compound, space group, lab value, theory, remark, volume [Å³ per atom]
Li₃NiCoMnO₆, C2, -, r2SCAN0, -, 8.2
Ba3Bi2TeO9, P-3c1, volume 16.41 Å³/atom (diffraction), HSEsol, -, 16.0
rhombohedral Bi2Te3, R-3m, volume 33.95 Å³/atom (diffraction), MS2, -, 35.0
antifluorite sodium sulfide, -, volume 23.39 Å³/atom (diffraction), HSE06, -, 23.3
UB4, P4/mbm, volume 9.96 Å³/atom (diffraction), vdW-DF2, -, 10.4
GdRh₂Si₂, I4/mmm, -, RPBE, -, 17.0
σ-Ta₂Al, -, -, AM05, -, 16.6
K6Yb3P5S20, C2/c, -, revPBE, -, 31.7
Nd4InSbS9, P43212, "volume 23.53 Å³/atom (293 K, diffraction)", rVV10, -, 24.7
Cs2Ag2TiS4, P42/mcm, "volume 27.35 Å³/atom (153 K, diffraction)", r2SCAN+D3, -, 27.3
Ca₄Al₆WO₁₆, I-43m, volume 14.85 Å³/atom (diffraction), LDA, -, 14.7
MoPt2-type VPt2, Immm, volume 14.39 Å³/atom (diffraction), "PET-OMat (a learned potential that was trained on PBE), at its own relaxed structure and not DFT's", -, 14.7
Gd(NO₃)(OH)₂, P2₁, "volume 10.11 Å³/atom (296 K, diffraction)", revPBE, it relaxed far from the starting structure, 11.6
molybdenum sesquisulfide, P2₁/m, volume 16.48 Å³/atom (diffraction), "PET-OMATPES (a learned potential that was trained on r2SCAN), at its own relaxed structure and not DFT's", -, 16.7
silver orthoperiodate, R-3c, volume 13.63 Å³/atom (diffraction), r2SCAN0, -, 13.5
A15 Nb₃Ir, -, volume 16.92 Å³/atom (diffraction), r2SCAN, -, 17.1
Zr₂InC MAX phase, -, -, SCAN, -, 18.3
hP12-tungsten diboride, -, volume 8.91 Å³/atom (diffraction), HSE06+D3, -, 8.8
Na₂CdGe₂Se₆, Cc, "volume 27.11 Å³/atom (296 K, diffraction)", BLYP, it relaxed far from the starting structure, 32.5
lithium oxide, Fm-3m, volume 8.18 Å³/atom (diffraction), rev-vdW-DF2, -, 8.1
rock-salt rubidium hydride, Fm-3m, volume 27.50 Å³/atom (diffraction), rev-vdW-DF2, -, 26.5
monoclinic double perovskite Sr₂YbNbO₆, -, "volume 13.83 Å³/atom (295 K, diffraction)", HSE06, -, 13.8
cubic Laves phase ScNi₂, -, volume 13.72 Å³/atom (diffraction), RPBE, -, 14.2
ferruccite (sodium tetrafluoroborate), Cmcm, volume 12.11 Å³/atom (diffraction), AM05, -, 12.8